Simulation summary

crystal & space group & system & theory & remark & result & measured \\
\hline
SnI2 & - & sheet & PBE & - & minimum optical phonon frequency ω_min at the Γ point (imaginary modes negative) 67.36 1/cm & - \\
InNbC2 & P63mc & - & PBEsol & without LO-TO splitting & highest phonon wavenumber at q = 0 (without LO–TO splitting) 811 1/cm & - \\
InGaNSb & P3m1 & ε_biax = -0.5% in the (0001) plane & PET-OMat-S (machine-learned potential) & - & energy difference ΔE with respect to the unstrained lattice 0.431 meV atom⁻¹; average in-plane stress (tensile positive) -0.640 GPa & - \\
cubic cuprous telluride & - & - & PBE & - & mean atomic volume 19.6 A^3/atom & - \\
La2HfN2S2 & P-6m2 & - & PET-MAD-S 1.6 (machine-learned potential) & - & mean atomic volume 20.2 A^3/atom & - \\
SnPtSe4 & P-3m1 & ε_biax = +0.75% in the (0001) plane & rVV10 & - & D(E) averaged from about 0.2 eV below to about 0.2 eV above E_F 0.202 states/eV per atom; energy difference ΔE with respect to the unstrained lattice 0.928 meV atom⁻¹; average in-plane stress (tensile positive) 0.809 GPa & - \\
1T-tantalum(IV) sulfide & - & - & r2SCAN & doubtful: it includes the strain energy of another functional's geometry & energy relative to the 2H phase 18.06 meV atom⁻¹ & - \\
GeSi3 & Fmm2 & -0.5% uniaxial strain along [001] & Tersoff (force field) & without LO-TO splitting & highest phonon wavenumber at q = 0 (without LO–TO splitting) 551 1/cm & Si0.75Ge0.25 (diamond-type random alloy, Fd-3m): highest zone-centre phonon 502 cm⁻¹ (film, 300 K, Raman scattering) \\
PbFCl-type yttrium oxychloride & - & - & PET-OMat-S+D3(BJ) (machine-learned potential) & - & mean atomic volume 16.6 A^3/atom & volume 16.75 Å³/atom (diffraction) \\
ordered Cs0.5Li0.5TaO3 & R3m & - & MACE-MPA-0 (machine-learned potential) & without LO-TO splitting & highest phonon wavenumber at q = 0 (without LO–TO splitting) 845 1/cm & - \\
InGa4AlP6 & R3 & ε_biax = -1% in the (0001) plane & PBEsol & - & minimum optical phonon frequency ω_min at the Γ point (imaginary modes negative) 67.95 1/cm; orientationally averaged electronic relative permittivity ε_r,∞ 10.14; long-wavelength index of refraction (isotropic average) 3.184 & - \\
ZrSSe & - & freestanding sheet, biaxially strained in plane by -1.5% & HSE06@PBE & - & calculated lowest direct bandgap 2.335 eV & - \\
ordered AlTa0.5Nb0.5O4 & P2 & - & PBE0@PBE & - & calculated lowest direct bandgap 6.269 eV & - \\
Bi2FeAlO6 & R3 & - & PBEsol & not the ground state; doubtful & m_e* 4.87 m₀ & - \\
GaAl2N2Sb & P2_1 & - & vdW-DF-cx & doubtful: it includes the strain energy of another functional's geometry & ΔH_f -0.58 eV per atom & - \\
SrCuOS & Cmcm & - & MACE-MPA-0 (machine-learned potential) & - & mean atomic volume 19.3 A^3/atom & - \\
rock-salt titanium mononitride & Fm-3m & - & rSCAN & - & mean atomic volume 9.5 A^3/atom & volume 9.51 Å³/atom (diffraction) \\
HfSnO4 & P-4m2 & - & HSE06 & - & calculated energy gap 3.15 eV & - \\
EuSnGe2P3 & Pmc2_1 & - & PBE+U & - & total magnetic moment per atom 1.02 μ_B/atom & - \\
Ga3P2As & P3m1 & - & MACE-MPA-0 (machine-learned potential) & - & mean atomic volume 21.8 A^3/atom & - \\
rhombohedral LaGaO3 & R-3c & +0.75% uniaxial strain along [0001] & PBE & doubtful & harmonic average of the effective mass of holes over crystal directions 1.650 m₀ & - \\
La2AlTaO7 & Cmmm & - & HSE06@PBE & - & calculated energy gap 2.03 eV & - \\
WTiO4 & Pmmm & ε_biax = +3% in the (100) plane & vdW-DF2 & - & calculated energy gap 0.00 eV & - \\
LuYIn2O6 & P3m1 & pressurized to 9 GPa & HSE06@PBE & - & calculated energy gap 3.48 eV & - \\
WSSe & P-3m1 & ordered P-3m1 structure with 14% unlike-atom pairs & PET-OMat-S+D3(BJ) (machine-learned potential) & - & ΔH_f -0.75 eV per atom & - \\
ZrSnS4 & - & sheet, -0.5% biaxial strain in its plane & PBEsol & doubtful: the gap is so narrow that the bands may be crossed or inverted & calculated lowest direct bandgap 0.693 eV & - \\
Sc2InAl2N5 & I4/mmm & +2% uniaxial strain along [001] & PBEsol & - & mean strain normal to the load axis -0.488 % & - \\
Ba2LaAu3O6 & P4/mmm & - & PBE & doubtful & D(E) averaged from about 0.4 eV below to about 0.4 eV above E_F 0.132 states/eV per atom & - \\
Hf2N2O & I4/mmm & - & PBEsol & - & density 7.721 g/cm^3; average nearest-neighbor distance ⟨d_NN⟩ 2.023 angstrom; lattice parameter a 3.983 angstrom; c 10.87 angstrom; Hf-site bond length averaged over the 4 nearest neighbours 2.088 angstrom & - \\
ordered Hg3P0.5As0.5 & P-6m2 & pressurized to 0.5 GPa & PBE+D3(BJ) & - & mean atomic volume 22.0 A^3/atom & - \\
Pt7PdGeSi7 & Pm & -0.75% [001] uniaxial strain & r2SCAN & - & D(E) averaged from about 0.4 eV below to about 0.4 eV above E_F 0.252 states/eV per atom; energy difference ΔE with respect to the unstrained lattice 0.506 meV atom⁻¹; tension-positive uniaxial stress -1.409 GPa & - \\
α-lithia & - & ε_biax = +2.4% in the (110) plane & PBE & doubtful: it includes the strain energy of another functional's geometry & energy difference ΔE with respect to the unstrained lattice 1.639 meV atom⁻¹ & - \\